First-principles data

Crystal & Space group & System & Theory & Result & lab value \\
\hline
rhombohedral Tl3BiTe3 & #161 & - & r²SCAN+rVV10 & elastic bulk modulus 29 GPa; shear modulus of elasticity 13 GPa; Young modulus 33 GPa & - \\
Pb2MgF6 & P-3m1 & - & r²SCAN+rVV10 & net spin moment 0.00 μB per atom & - \\
Cs2NaAcCl6 & Fm-3m & - & r²SCAN+rVV10 & net spin moment 0.00 μB per atom & - \\
orthorhombic Ta2WSiC & #63 & - & DFT-r2SCAN & ρ 14.09 g cm⁻³; E_hull (compound itself excluded from the hull) 99 meV atom⁻¹; cohesive energy of the solid 7.68 eV atom⁻¹; D(EF) 0.48 per eV per atom & - \\
tetragonal NiTeO4 & #113 & - & r²SCAN+U & formation energy -1.20 eV atom⁻¹ & - \\
monoclinic Cs2PtAs2 & #14 & - & DFT-HSE06 & calculated band gap Eg 0.58 eV & - \\
orthorhombic CaCo2B2 & #70 & - & DFT-PBE & ρ 4.90 g cm⁻³; E_hull (compound itself excluded from the hull) -8 meV atom⁻¹; cohesive energy of the solid 5.25 eV atom⁻¹; D(EF) 0.23 per eV per atom & - \\
Lu2MnPt2 & Cmmm & - & DFT-r2SCAN & volume 21.2 Å^3/atom & - \\
orthorhombic MgBe2H6 & #72 & compare: mixture & DFT (LDA) & LDA equilibrium volume 8.48 Å^3/atom; E_f (LDA) -0.169 eV atom⁻¹ & - \\
Rb2HfSb2 & Ibam & - & DFT-PBE & net spin moment 0.00 μB per atom & - \\
tetragonal ScMnCu & #91 & - & DFT-r2SCAN & ρ 5.69 g cm⁻³; E_hull (compound itself excluded from the hull) -30 meV atom⁻¹; cohesive energy of the solid 3.94 eV atom⁻¹; D(EF) 0.47 per eV per atom & - \\
cubic ZrPtC & #216 & - & DFT-HSE06 & calculated direct gap Eg^dir 0.29 eV & - \\
monoclinic BaPt4Se6 & #12 & - & DFT-HSE06 & calculated direct gap Eg^dir 1.11 eV & - \\
Na-ordered P2-NaCo2O4 & - & - & r²SCAN+U & volume 10.8 Å^3/atom & - \\
Ca2LuF7 & P-1 & - & DFT-r2SCAN & calculated direct gap Eg^dir 8.05 eV & - \\
cubic GdZn3 & #221 & - & DFT-r2SCAN & net spin moment 0.00 μB per atom & - \\
orthorhombic Bi3Sb & #36 & no spin & r²SCAN+D4 & formation energy 0.03 eV atom⁻¹ & - \\
Li15Ga4 & R-3m & - & DFT-PBE & formation energy -0.19 eV atom⁻¹ & - \\
orthorhombic Co4Fe3S8 & #16 & - & DFT-r2SCAN & calculated band gap Eg 0.35 eV & - \\
Li3(CN2)(N3) & Cmcm & - & DFT-r2SCAN & ρ 1.67 g cm⁻³; E_hull (compound itself excluded from the hull) 59 meV atom⁻¹; cohesive energy of the solid 4.49 eV atom⁻¹ & - \\
Cs2MoF4 & P4/mmm & - & r²SCAN+U & formation energy -2.69 eV atom⁻¹ & - \\
tetragonal Ba2O(O2) & #123 & - & GW (G0W0 from HSE06) & calculated band gap Eg 3.45 eV & - \\
ZrWO5 & Cmcm & - & DFT-PBE & volume 20.1 Å^3/atom & - \\
laurionite-type Pb(OH)I & - & - & DFT-r2SCAN & volume 22.1 Å^3/atom & volume 21.56 Å³/atom (diffraction) \\